Ag1 Al4 Ba2 Mg1 (C2/m), -0.8% uniaxial strain along [010]; PET-OMat-S (machine-learned potential); V/N: 28.6 A^3/atom
COS (carbon oxysulfide) (R3m), at 3 GPa; HSE06+D3 (remark: without LO-TO splitting); highest-frequency Γ mode without LO–TO splitting: 2094 cm-1; vs measured: COS (R3m): highest zone-centre phonon 2004 cm⁻¹ (film, 65 K, infrared transmission at normal incidence)
Cu1 In2 Mn1 S4 (Amm2); MACE-MPA-0 (machine-learned potential); total-energy difference E − E(ordered I-42m): -0.578 meV per atom
Cu1 In1 S8 W2 (C2/c); HSE06; calculated band gap: 0.97 eV